Calculated properties

Compound & Symmetry & System & Functional & Remark & Result & observed \\
\hline
manganese(IV) oxide (MnO$_2$) & Pnnm & at 4.5 gigapascals & HSE06 & doubtful & largest spin moment on one atom 2.706 μB & MnO2 (rutile, P42/mnm) at ambient pressure: ordered moment 2.34 μB (for Mn, neutron scattering) \\
Al$_7$N$_2$P$_5$ & R3m & - & r2SCAN & - & formation energy -0.7 eV per atom & - \\
LiAg$_3$I$_4$ & I$\bar{4}$2m & - & PET-MAD-S 1.6 (machine-learned potential) & - & volume 35 Å³ per atom & - \\
CuInI$_4$ & I$\bar{4}$ & - & N12 & doubtful: it relaxed to a cell whose proportions differ from the given one's by over 8% & calculated smallest direct gap 1.719 eV & - \\
ZnCu$_2$ & Fd$\bar{3}$m & - & MS2 & - & density of states within about 0.2 eV of the Fermi level 0.376 states/eV per atom & - \\
Zr$_2$AgIn & Pmmm & - & PET-OMAD-S (machine-learned potential) & - & formation energy -0.2 eV per atom & - \\
RbRhS$_2$ & P$\bar{3}$m1 & - & PET-OMAD-S (machine-learned potential) & - & lowest optical phonon at the zone centre (negative if imaginary) 73.33 cm⁻¹ & - \\
RuCoAl & Cmcm & - & HSE06 & without LO-TO splitting & highest zone-center phonon 397 cm⁻¹ & - \\